Calculated properties

Hg2Cd3Se4Te (Imm2, #44), -1% biaxial strain parallel to (100) by Stillinger-Weber (force field) → cell volume per atom 28.6 Å³ per atom
CePt4In (F-43m), -2% biaxial strain in the (001) plane by PET-OMat-S (machine-learned potential) → cell volume per atom 18.5 Å³ per atom
In5Ga3As5Sb3 (R3m, #160), +2.4% biaxial strain parallel to (0001) by vdW-DF3-opt2 → cell volume per atom 30.2 Å³ per atom
SrPdTl (P-62m, #189) by AM05 → cell volume per atom 24.9 Å³ per atom
Hf3Ru4Ge4 (Immm, #71) by PBEsol → cell volume per atom 16.0 Å³ per atom
Au6Al (R-3, #148), P = 20 GPa by PBEsol → cell volume per atom 15.5 Å³ per atom
SrTiH4 (R-3m, #166), P = 4 GPa by PET-MAD-S 1.6 (machine-learned potential) → cell volume per atom 10.1 Å³ per atom
Na3AlF6 (I4/mmm), at 15 GPa by MS-PBEl → cell volume per atom 11.9 Å³ per atom [experiment: Na3AlF6 (P21/c) at ambient pressure: volume = 11.79 Å³/atom (295 K, diffraction)]
Cd3Zn3S2Se4 (Pm) by PBEsol → cell volume per atom 24.1 Å³ per atom
Cu4In4Se7S (Imm2, #44), -2.4% uniaxial strain parallel to [010] by SG4 → cell volume per atom 23.4 Å³ per atom
Co5PdNi2 (R3m) by r²SCAN → cell volume per atom 11.4 Å³ per atom
Y2GeCl2 (R-3m, #166) by r²SCAN+D3(BJ) → cell volume per atom 26.2 Å³ per atom
HfRuGe (Pnma, #62) by AM05 → cell volume per atom 16.1 Å³ per atom
CdZn7S7Se (P3m1, #156) by r²SCAN → cell volume per atom 20.6 Å³ per atom
MnFe4Pt3 (Pm), +1% biaxial strain in the (001) plane by r²SCAN → cell volume per atom 13.9 Å³ per atom
PdNiSb4 (P4/mmm) by TM → cell volume per atom 21.9 Å³ per atom
MnCo7 (Fm-3m, #225) by MEAM (force field) → cell volume per atom 11.1 Å³ per atom
YB2C (Pmma) by PBEsol → cell volume per atom 10.9 Å³ per atom
AlGa4NP4 (R3m), -4.5% biaxial strain in the (0001) plane by GFN1-xTB (tight binding) → cell volume per atom 19.2 Å³ per atom
Fe2Pt5Zn (I4/mmm), spins alternating (001) planes by r²SCAN → cell volume per atom 14.4 Å³ per atom
ScNi2Pt2Au (Imm2, #44) by HSE06 → cell volume per atom 14.9 Å³ per atom
Cd3Mg3S4Se2 (C2/m, #12) by HSE06 → cell volume per atom 19.9 Å³ per atom
W2ZrS5Te (P3m1) by rVV10 → cell volume per atom 21.1 Å³ per atom
Hg4SrAs2 (R-3m, #166), -1.6% uniaxial strain parallel to [11-20] by PBEsol → cell volume per atom 24.4 Å³ per atom
ZnCdHg3S2Te3 (Pm), +1% biaxial strain in the (001) plane by Stillinger-Weber (force field) → cell volume per atom 29.0 Å³ per atom
Cs2ZnSi (Cmcm, #63), -3% biaxial strain parallel to (001) by r²SCAN → cell volume per atom 36.8 Å³ per atom
Mg3Cu2Hg2P4 (P-3m1, #164) by PET-OMat-S (machine-learned potential) → cell volume per atom 18.0 Å³ per atom
Cd7STe6 (R3m, #160), +1% biaxial strain parallel to (0001) by PBEsol → cell volume per atom 33.2 Å³ per atom
AgCu5P (P4/mmm, #123), +1.2% biaxial strain parallel to (100) by r²SCAN → cell volume per atom 13.3 Å³ per atom
Ga2AlAs3 (Cmc21), Cmc21 order with 33% unlike pairs by PBEsol → cell volume per atom 22.8 Å³ per atom
LuBiO4 (P2_1/c, #14), +1% uniaxial strain parallel to [001] by r²SCAN → cell volume per atom 13.2 Å³ per atom
Ta2Nb2VC5 (R3m, #160) by PBEsol → cell volume per atom 10.6 Å³ per atom